Computed values

Formula, Symmetry, System, Method, Remark, top zone-centre optical mode [1/cm], lab value
Sr₂HfRuO₆, No. 12, -, MACE-MPA-0 (machine-learned potential), without LO-TO splitting, 727, -
WSnS₄, No. 74, -, PBEsol, without LO-TO splitting, 361, -
rorisite (CaFCl), No. 129, -, PBE, without LO-TO splitting, 327, -
B1 ZnO, -, -, PBE, without LO-TO splitting, 210, "ZnO (P63mc): highest zone-centre phonon = 551.7 cm⁻¹ (single crystal, 10 K, inelastic neutron scattering)"
AlZrCN, No. 123, -, PBE, without LO-TO splitting, 590, -
Hf₈C₃N₃, No. 12, -, PET-OMAD-S (machine-learned potential), without LO-TO splitting, 665, -
InGaPSb, R3m, -, MACE-MPA-0 (machine-learned potential), without LO-TO splitting, 318, -
wurtzite CdSe, No. 186, +0.5% [0001] uniaxial strain, Stillinger-Weber (force field), without LO-TO splitting, 259, -
ordered Mg₀.₅Zn₀.₅Se, No. 156, "(0001) biaxial strain, ε = -1.6%", PET-OMAD-S+D3(BJ) (machine-learned potential), without LO-TO splitting, 314, -
ZnAl₆SiN₈, No. 6, "(010) biaxial strain, ε = -1.5%", PBE, without LO-TO splitting, 867, -
MoSi2-type Cr₂Al, -, "uniaxially strained by +2% along [110], zero transverse strain", CHGNet 0.3.0 (machine-learned potential), without LO-TO splitting, 315, -
zinc-blende InSb, F-43m, -2% uniaxial strain along [001], optB88-vdW, without LO-TO splitting, 171, "unstrained InSb (zincblende, F-43m): highest zone-centre phonon = 179.6 cm⁻¹ (300 K, polarized micro-Raman)"
Al₃P₂As, No. 156, -, PET-OMat-S (machine-learned potential), without LO-TO splitting, 427, -
ZnRuAs2, R3m, -, MACE-MPA-0 (machine-learned potential), without LO-TO splitting, 246, -
AuCu3-type ScIn3, Pm-3m, -, PBEsol, without LO-TO splitting, 190, -
NaCuTiN₂, No. 115, -, PBEsol, without LO-TO splitting, 545, -
Hf₃WO₈, No. 47, -, MACE-MPA-0 (machine-learned potential), without LO-TO splitting, 660, -
Ti₂NF₂I, No. 47, -, SevenNet-0 (machine-learned potential), without LO-TO splitting, 529, -
VB, Fm-3m, -, r²SCAN, without LO-TO splitting, 635, -
2H-Si, -, "uniaxially strained by +2.4% along [0001], zero transverse strain", PBEsol, without LO-TO splitting, 496, "unstrained Si (4-layer polytype, P63/mmc): highest zone-centre phonon = 516 cm⁻¹ (powder, Raman at room temperature)"
Na₄Zn₂CS₂, No. 123, -, PBE, without LO-TO splitting, 339, -
CuZnO₂, No. 160, -, MACE-MPA-0 (machine-learned potential), without LO-TO splitting, 444, -
In₄GaAs₂Bi₃, No. 119, -, SevenNet-0 (machine-learned potential), without LO-TO splitting, 205, -
zinc-blende ZnS, F-43m, -, PBEsol, without LO-TO splitting, 278, highest zone-centre phonon = 277 cm⁻¹ (Raman scattering at room temperature)